First-principles data

Calculations on a (0001)-oriented surface of magnesium metagermanate ilmenite (4.6 Å thick) with PBE+rVV10L yield a computed band gap of 3.19 eV. In the lab, bulk MgGeO3 (Pbca) shows an optical gap of 5.68 eV (polycrystal, 295 K, diffuse reflectance).

With optB86b-vdW, we obtain for a (0001)-oriented surface of hcp palladium (P63/mmc) (9.1 Å thick) a surface energy of 1.66 J/m². Experimentally, Pd (fcc, Fm-3m) has a mean surface energy of 2.1 J/m².

With DFT-PBE, we obtain for a (100) thin film of ordered Hf0.5Ti0.5Si (film thickness ~7 Å, plane indexed on the ordered lattice) a work function of 3.76 eV.

With DFT (LDA), we obtain for a (11-20)-oriented surface of trigonal GaAlNAs (P3m1) (5.3 Å thick) an ionization potential of 5.12 eV.

Calculations on rhombohedral ordered CdSn0.5Si0.5O3 (R3) with AM05 yield a volume of 11.6 Å³ per atom.

Calculations on the (110) surface of RbCl (Pm-3m) (11.0 Å film) with DFT-PBEsol yield a surface energy of 0.19 J/m².

With HSE06@PBE, we obtain for an isolated sheet of tetragonal lead tin oxide PbSnO2 (P4mm) (2-layer slab) a computed band gap of 2.06 eV.

With DFT-PBE, we obtain for As substituting for S in PbCdSTe (R3m) (25% As) a computed gap between filled and empty levels of 0.000 eV.

Calculations on cubic manganese iron palladium silicide MnFePdSi (F-43m) with DFT-PBEsol yield an elastic Debye temperature of 423.4 K.

Calculations on orthorhombic ordered CdSe0.5S0.5 (Pmn21) with AM05 yield a computed band gap of 0.86 eV.

With WC, we obtain for monoclinic titanium nickel palladium silicide Ti5Ni2PdSi8 (Pm) (remark: doubtful: it includes the strain energy of another functional's geometry) a formation energy of -0.58 eV per atom.

Calculations on the (001) surface of rock-salt SrS (Fm-3m) (17.7 Å film) with DFT (LDA) yield an ionization potential of 4.75 eV.

With DFT-PBE, we obtain for C substituting for N (next to 2 Si) in Hf3Si3N8 (R3) (1 in 16) a lattice constant c of 6.596 Å, a mean distance from the doped site to its 2 nearest neighbours of 1.920 Å and a change in volume per atom of -0.103 %.

Calculations on a (0001)-oriented surface of rhombohedral ordered Si0.5Ge0.5 (R-3m) (H-terminated 12.9 Å slab) with DFT-PBE yield a computed smallest direct gap of 0.996 eV.

Calculations on orthorhombic manganese iridium silicide MnIrSi (Pnma) with r2SCAN+rVV10 yield a net magnetic moment of 1.23 μB per atom.

Calculations on tungsten (W) with EAM (force field) yield a volume of 15.8 Å³ per atom. As measured, W (Im-3m) has a volume of 15.85 Å³/atom (298 K, diffraction).